Calculated properties

trigonal Al3C2N (P3m1, No. 156) was studied in DFT-r2SCAN, where its volume equals 11 Å³ per atom. FeCo4Ga3 (P4/mmm) was studied in DFT-r2SCAN, where its volume equals 12 Å³ per atom. CuPtS2 (Pmmm) was studied in r²SCAN+rVV10, where its volume equals 18 Å³ per atom. monoclinic Sn4BiNa11O16 (P2, No. 3) was studied in r²SCAN+rVV10, where its volume equals 12 Å³ per atom. Within r²SCAN+rVV10, tetragonal PdCr4 (I4/m, No. 87) is found to have a volume of 14 Å³ per atom. Within r²SCAN+rVV10, orthorhombic Ta2PdO7 (Pnma, No. 62) is found to have a volume of 11 Å³ per atom. Within DFT-r2SCAN, orthorhombic Ga3Sr2Si4 (Cmc21, No. 36) is found to have a volume of 23 Å³ per atom. Within DFT-r2SCAN, trigonal Ca2SrO3 (P-3m1, No. 164) is found to have a volume of 15 Å³ per atom. orthorhombic Tl2Li2SiTe4 (Ibam, No. 72) was studied in r²SCAN+rVV10, where its volume equals 31 Å³ per atom. Within DFT-r2SCAN, hexagonal CaP (P63/mmc, No. 194) is found to have a volume of 24 Å³ per atom. Ti2Fe3Ga (P63/mmc) was studied in DFT-r2SCAN, where its volume equals 13 Å³ per atom. Within r²SCAN+rVV10, Ge2TaSe4 (P3m1) is found to have a volume of 22 Å³ per atom. orthorhombic Fe2TaAs3 (Amm2, No. 38) was studied in r²SCAN+rVV10, where its volume equals 16 Å³ per atom. triclinic BiYSr2Se5 (P-1, No. 2) was studied in DFT-r2SCAN, where its volume equals 32 Å³ per atom. tetragonal SrP2Se6 (I4/mcm, No. 140) was studied in DFT-r2SCAN, where its volume equals 27 Å³ per atom. CaTcO3 (Pnma) was studied in DFT-HSE06, where its volume equals 12 Å³ per atom. Experiment gives it a volume of 11.56 Å³/atom (293 K, diffraction). Within r²SCAN+rVV10, Ni2WO5 (P-1) is found to have a volume of 10 Å³ per atom. Within r²SCAN+rVV10, monoclinic ZrSi2S6 (C2/c, No. 15) is found to have a volume of 23 Å³ per atom. Within DFT-r2SCAN, monoclinic WY2N4 (Pc, No. 7) is found to have a volume of 13 Å³ per atom. Within DFT-r2SCAN, In3B4 (C2/m) is found to have a volume of 17 Å³ per atom. trigonal UPaLiO6 (P3112, No. 151) was studied in DFT-r2SCAN, where its volume equals 12 Å³ per atom. Within DFT-HSE06, monoclinic GdO2 (C2/m, No. 12) is found to have a volume of 13 Å³ per atom. Within r²SCAN+U, monoclinic Fe2FrCl7 (P2/c, No. 13) is found to have a volume of 27 Å³ per atom. cubic VAg3O4 (P213, No. 198) was studied in DFT-r2SCAN, where its volume equals 14 Å³ per atom. Measurements on VAg3O4 (C2/c) find a volume of 14.58 Å³/atom (100 K, diffraction).